Simulation summary

cubic TlI | PBE0 (remark: too near zero to be told from an imaginary frequency; without LO-TO splitting) | highest-frequency Γ mode without LO–TO splitting 20 cm-1; vs experiment: zone-centre TO phonon 53 cm⁻¹ (CsCl type, infrared absorption)
corundum-type Mg₄Ta₂O₉ | r2SCAN+D4 (remark: without LO-TO splitting) | highest-frequency Γ mode without LO–TO splitting 822 cm-1; vs experiment: highest zone-centre phonon 823 cm⁻¹ (powder, 84 K, Raman scattering)
magnesium oxide MgO | PBE (remark: without LO-TO splitting) | highest-frequency Γ mode without LO–TO splitting 365 cm-1; vs experiment: highest zone-centre phonon 396 cm⁻¹ (rocksalt, single crystal, 300 K, infrared spectroscopic ellipsometry)
Li2ZrF6 (P-31m) | PET-OMAD, harmonic, on a structure that the potential relaxed and DFT didn't (remark: without LO-TO splitting) | highest-frequency Γ mode without LO–TO splitting 566 cm-1
ZnAl₂O₄ spinel | r2SCAN0 (remark: without LO-TO splitting) | highest-frequency Γ mode without LO–TO splitting 811 cm-1; vs experiment: highest zone-centre phonon 758 cm⁻¹ (single crystal, Raman)
zinc-blende BP | r2SCAN-L (remark: without LO-TO splitting) | highest-frequency Γ mode without LO–TO splitting 802 cm-1; vs experiment: highest zone-centre phonon 794 cm⁻¹ (zinc blende, 300 K, Raman scattering)
inverse spinel MgFe₂O₄ (#74) | BLYP (remark: without LO-TO splitting) | highest-frequency Γ mode without LO–TO splitting 587 cm-1
ZnMn2O4 (I41/amd) | r2SCAN+rVV10 (remark: without LO-TO splitting) | highest-frequency Γ mode without LO–TO splitting 681 cm-1; vs experiment: highest zone-centre phonon 679 cm⁻¹ (tetragonal spinel, ceramic, 300 K, micro-Raman scattering)
rock-salt LaS | optB88-vdW (remark: without LO-TO splitting) | highest-frequency Γ mode without LO–TO splitting 259 cm-1
lithium fluoride LiF | PBE0 (remark: without LO-TO splitting) | highest-frequency Γ mode without LO–TO splitting 290 cm-1; vs experiment: highest zone-centre phonon 305.2 cm⁻¹
Mg₃Al₂Si₃O₁₂ garnet | LDA (remark: without LO-TO splitting) | highest-frequency Γ mode without LO–TO splitting 1063 cm-1
indium nitride InN | PBE+D3 (remark: without LO-TO splitting) | highest-frequency Γ mode without LO–TO splitting 555 cm-1; vs experiment: InN (F-43m): highest zone-centre phonon 457 cm⁻¹ (film, Raman scattering)